First-principles data

orthorhombic PtIr in #59
functional: HSE06
density of states within about 0.2 eV of the Fermi energy: 0.765 states/eV per atom
mean magnitude of the group velocity on the Fermi surface: 5.166 10⁵ m/s

orthorhombic Rb2Mg3SiAs4 in #21
functional: HSE06
calculated bandgap energy: 1.69 eV

Ba3S2Te in P-3m1, on the lattice of Pb3S2Te
functional: HSE06
calculated lowest direct bandgap: 1.921 eV

rhombohedral GePb9 in #160
functional: PET-OMat-S (machine-learned potential)
remark: without LO-TO splitting
top zone-centre optical mode: 151 cm^-1

tetragonal LaPt2Au in #123
functional: PET-OMAD-S (machine-learned potential)
frequency of the lowest Γ-point optical mode (negative values denote imaginary frequencies): 73.73 cm^-1

cubic SrGeBr6 in #225
functional: PET-MAD-S 1.6 (machine-learned potential)
bulk elastic modulus: 21 GPa

Mn4Pd3Fe in P4/mmm
functional: PBEsol
bulk elastic modulus: 163 GPa

Pt3Pd2Cu in P-3m1
functional: EAM (force field)
bulk elastic modulus: 241 GPa

monoclinic Ag3Au3H4F2 in #8
functional: HSE06
calculated lowest direct bandgap: 1.610 eV

tetragonal PdNi2ZnCd2 in #107
functional: SevenNet-0 (machine-learned potential)
Voigt–Reuss–Hill shear modulus: 22.15 GPa
VRH Young's modulus: 62.72 GPa
highest Gamma-point phonon wavenumber of the calculated cell: 210.2 cm^-1
excess enthalpy over a mechanical mixture of P4/mmm PdNi2Zn3 and P4/mmm PdNi2Cd3: 15.81 meV atom⁻¹
ν_H: 0.415
longitudinal wave speed c_L in a polycrystal: 4.019 km s⁻¹

monoclinic SrNb2O6 (strontium metaniobate) in #12
functional: HSE06
calculated bandgap energy: 5.29 eV
measured: SrNb2O6 (P21/c): band gap = 4.18 eV (powder, UV-vis diffuse reflectance absorption edge)

tetragonal In2GaAl2Sb5 in #119
functional: HSE06
calculated lowest direct bandgap: 0.975 eV

InSnF5 in Immm, -1.5% biaxial strain in the (001) plane
functional: AM05
calculated lowest direct bandgap: 2.236 eV

tetragonal AuMg4 in #139
functional: optB88-vdW
calculated bandgap energy: 0.00 eV

orthorhombic BaSI in #71
functional: r²SCAN0
calculated lowest direct bandgap: 4.286 eV

chalcopyrite copper aluminium ditelluride, +3% biaxial strain in the (100) plane, other dimensions held
functional: r2SCAN
frequency of the lowest Γ-point optical mode (negative values denote imaginary frequencies): 63.58 cm^-1

rhombohedral ZnPbAs2 in #160
functional: r2SCAN
remark: doubtful; metallic, and in good metals electrons carry most of the heat; the lattice part leaves out scattering by electrons, so may be too high
phonon thermal conductivity along the c-axis at 300 K: 7.310 W m⁻¹ K⁻¹

orthorhombic Hf2N2S in #71, -3.6% uniaxial strain along [010]
functional: LDA
cell volume per atom: 15.7 A^3/atom

tetragonal CaPdAuGa2 in #119
functional: r2SCAN
cell volume per atom: 19.6 A^3/atom

tetragonal Mn3Pt2 in #123, +1% uniaxial strain along [100]
functional: PBEsol
remark: not the ground state; doubtful
density of states within about 0.2 eV of the Fermi energy: 0.784 states/eV per atom
spin polarization near E_F: 15.07 %
highest spin moment of any atom: 3.739 Bohr magnetons
ΔE vs. the undeformed cell: 0.661 meV atom⁻¹
σ_uniaxial (tensile > 0): 1.629 GPa

orthorhombic TaTiW6 in #65
functional: r2SCAN
mass density: 17.24 g cm⁻³
average nearest-neighbor distance: 2.744 angstrom
lattice constant a: 6.354 angstrom
unit-cell parameter b: 8.983 angstrom
lattice parameter c: 4.495 angstrom
Ti-site bond length averaged over the 8 nearest neighbours: 2.749 angstrom

Ca2SnO4 in Pbam, +1.5% biaxial strain in the (001) plane
functional: HSE06
maximum first-shell Ca–neighbour separation r_max: 2.827 angstrom
(001) out-of-plane strain: -0.769 %

rhombohedral Lu2IrNi3 in #166, on the lattice of Sc2IrNi3
functional: TM
density of states within about 0.2 eV of the Fermi energy: 0.852 states/eV per atom

rhombohedral RbYS2 in #166
functional: PET-OMAD-S (machine-learned potential)
cell volume per atom: 26.4 A^3/atom
measured: volume = 26.95 Å³/atom (302 K, diffraction)

monoclinic AlB3SbAs3 in #6
functional: r2SCAN
Sb-site bond length averaged over the 4 nearest neighbours: 2.303 angstrom

orthorhombic Ti3VSi2 in #65
functional: LDA
density of states within about 0.2 eV of the Fermi energy: 0.778 states/eV per atom

orthorhombic HfZrTi2Ta4Ge4 in #38
functional: PBEsol
density of states within about 0.4 eV of the Fermi energy: 0.556 states/eV per atom
highest Gamma-point phonon wavenumber of the calculated cell: 270.9 cm^-1

trigonal AgAlSe2 (silver aluminium diselenide) in #156, -1.5% biaxial strain in the (0001) plane
functional: r2SCAN
lattice constant a: 3.664 angstrom
lattice parameter c: 7.191 angstrom
mass density: 5.815 g cm⁻³
average nearest-neighbor distance: 2.533 angstrom
minimum distance from Ag to its nearest neighbors: 2.535 angstrom
maximum first-shell Ag–neighbour separation r_max: 2.791 angstrom
measured: unstrained AgAlSe2 (chalcopyrite, I-42d): density = 5.07 g/cm³ (X-ray)

trigonal VCr2Rh9 in #164
functional: PBEsol
remark: without LO-TO splitting
top zone-centre optical mode: 278 cm^-1

CuAgN2C2O2 in C2/m
functional: rVV10
bulk elastic modulus: 24 GPa

tetragonal Au3SnSb2 in #139
functional: r2SCAN
E_form: -0.07 eV/atom

C3Ge2Si in P3m1
functional: OFR2
remark: doubtful: it includes the strain energy of another functional's geometry
E_form: 0.12 eV/atom